molybdenum(III) bromide (MoBr<sub>3</sub>) in No. 59, S substituting for Br (S<sub>Br</sub>) (site 1 of 4), 1 out of 24 | HISS | computed widest gap near the Fermi level 2.260 eV | computed gap between filled and empty levels 2.260 eV | net spin moment of the cell 1 μB | largest spin moment on one atom 2.274 μB
Mn2Cr3AlSe8 in R-3m, S substituting for Se (next to 3 Cr and 1 Mn), 1 in 16 | HSE06 | computed widest gap near the Fermi level 1.196 eV | computed gap between filled and empty levels 1.196 eV | net spin moment of the cell 38 μB | largest spin moment on one atom 4.504 μB
MgZn2S3 in P31m | DD-RSH-CAM | computed widest gap near the Fermi level 4.395 eV | computed gap between filled and empty levels 4.395 eV
Chevrel phase CeMo<sub>6</sub>Se<sub>8</sub> | PBE0 | computed widest gap near the Fermi level 1.120 eV | computed gap between filled and empty levels 1.120 eV
In<sub>4</sub>Al<sub>3</sub>P<sub>6</sub>As in No. 1, neutral missing In atom (v<sub>In</sub>) (site 1 of 4), 28-atom host supercell | HSE06 | computed widest gap near the Fermi level 0.317 eV | computed gap between filled and empty levels 0.000 eV
Ba<sub>2</sub>BiNbO<sub>6</sub> in No. 12, Sb substituting for Bi (Sb<sub>Bi</sub>), 1 out of 4 | HSE06 | computed widest gap near the Fermi level 3.282 eV | computed gap between filled and empty levels 3.282 eV; vs observed: Ba2BiNbO6 (double perovskite, R-3): band gap 2.8 eV (film, 300 K, UV-vis-NIR absorption)
Cd4Zn4S7Te in Pm | HSE06 | computed widest gap near the Fermi level 1.345 eV | computed gap between filled and empty levels 1.345 eV
HgZn4S4Se in R3m, Cd substituting for Hg, 1 in 4 | HSE06 | computed widest gap near the Fermi level 2.025 eV | computed gap between filled and empty levels 2.025 eV
Na<sub>2</sub>LiIrCl<sub>6</sub> in No. 146, neutral missing Ir atom (v<sub>Ir</sub>), 40-atom host supercell | HSE12s | computed widest gap near the Fermi level 2.307 eV | net spin moment of the cell 3 μB | largest spin moment on one atom 0.646 μB
GeSiO4 in P-421m, neutral O interstitial, 24-atom cell | r²SCAN | computed widest gap near the Fermi level 3.924 eV | computed gap between filled and empty levels 3.924 eV
silver orthothiophosphate (Ag<sub>3</sub>PS<sub>4</sub>) in No. 31, In substituting for Ag (In<sub>Ag</sub>) (site 1 of 2), 1 out of 12 | HSE06 | computed widest gap near the Fermi level 2.386 eV | computed gap between filled and empty levels 2.386 eV; vs observed: undoped Ag3PS4 (Pmn21): optical gap 2.43 eV (at room temperature, by diffuse reflectance)
Ga<sub>8</sub>P<sub>3</sub>As<sub>2</sub>Sb<sub>3</sub> in No. 156, neutral Sb-on-P antisite defect (Sb<sub>P</sub>) (site 3 of 3), 48-atom host supercell | PBE0+SOC | computed widest gap near the Fermi level 0.359 eV | computed gap between filled and empty levels 0.359 eV
Ga<sub>4</sub>Al<sub>4</sub>P<sub>7</sub>As in No. 160, Si substituting for Al (Si<sub>Al</sub>) (site 4 of 4), 1 out of 12 | LDA | computed widest gap near the Fermi level 0.821 eV | computed gap between filled and empty levels 0.000 eV
In<sub>3</sub>GaP<sub>4</sub> in No. 24 | PBEsol | computed widest gap near the Fermi level 0.785 eV | computed gap between filled and empty levels 0.785 eV; vs observed: In0.75Ga0.25P (P63mc): band gap 1.6 eV (nanostructure, 10 K, photoluminescence assigned to band-to-band emission)
potassium chromium disulfide (KCrS<sub>2</sub>) in No. 160 | DD-RSH-CAM | computed widest gap near the Fermi level 2.741 eV | computed gap between filled and empty levels 2.741 eV | largest spin moment on one atom 3.211 μB; vs observed: KCrS2 (R-3m): ordered moment 3.04 μB (for Cr, by neutron scattering)
Al<sub>7</sub>P<sub>2</sub>As<sub>5</sub> in No. 119, neutral P interstitial (P<sub>i</sub>), 70-atom host supercell | HISS | computed widest gap near the Fermi level 1.491 eV | computed gap between filled and empty levels 1.491 eV | net spin moment of the cell 1 μB | largest spin moment on one atom 0.304 μB